First-principles data

| formula | symmetry | system | functional | remark | result | lab value |
|---|---|---|---|---|---|---|
| Pt3Ti2ZrSi3 | P3m1, trigonal | - | HSE06 | - | volume 17.4 Å³ per atom | - |
| In2Au2Sr | P4/nmm, tetragonal | - | MACE-MPA-0 (machine-learned potential) | without LO-TO splitting | highest zone-center phonon 144 cm⁻¹ | - |
| ZnAg2SiO4 | Pc, monoclinic | -0.8% biaxial strain in the (001) plane | r2SCAN | - | lattice constant a 5.431 Å; lattice constant b 5.414 Å; lattice constant c 8.817 Å; density 5.993 g/cm³; mean distance to the nearest neighbour 1.848 Å; shortest distance from Si to its first shell of neighbours 1.633 Å | ZnAg2SiO4 (Pc): a = 5.42 Å (powder X-ray diffraction, on the paper's own axes) |
| Sr2CN2F2 | P-3m1, trigonal | - | PET-MAD-S 1.6 (machine-learned potential) | without LO-TO splitting | highest zone-center phonon 2066 cm⁻¹ | - |
| gamma-tungsten oxide (W18O49) | - | -0.75% biaxial strain in the (001) plane | HSE06 | - | density of states within about 0.4 eV of the Fermi level 0.159 states/eV per atom; energy relative to the unstrained cell 2.455 meV/atom; mean in-plane stress, positive in tension -4.024 GPa | - |
| CsRbIrCl4Br2 | I-4m2 | +1.2% biaxial strain in the (001) plane | GAM | doubtful: the average over energy may be far from the value at the Fermi level itself, and can even change the other way | density of states within about 0.2 eV of the Fermi level 0.755 states/eV per atom | - |
| CuAl3As2Se2 | P-4m2 | - | HSE06 | - | calculated smallest direct gap 2.080 eV; hole mass (harmonic mean over directions) 0.407 m_e | - |
| copper(I) chromite | P6_3/mmc, hexagonal | -0.75% biaxial strain in the (0001) plane | PBEsol | - | volume 10.6 Å³ per atom | unstrained CuCrO2 (P63/mmc): volume 10.92 Å³/atom (diffraction) |
| NbPt5Pd2 | I4/mmm | - | RPA@r2SCAN | - | formation energy -0.41 eV per atom | - |
| Be2CdHgSe4 | I-42m | - | PET-OMAD-S (machine-learned potential) | - | volume 22.0 Å³ per atom | - |
| Sn2In3PtSr3 | P-62m, hexagonal | -1% uniaxial strain along [0001] | r2SCAN | - | density of states within about 0.2 eV of the Fermi level 0.372 states/eV per atom | - |
| cubic aluminium nitride | F-43m, cubic | - | PET-MAD-S 1.6 (machine-learned potential) | - | volume 10.4 Å³ per atom | AlN (P63mc): volume 10.43 Å³/atom (diffraction) |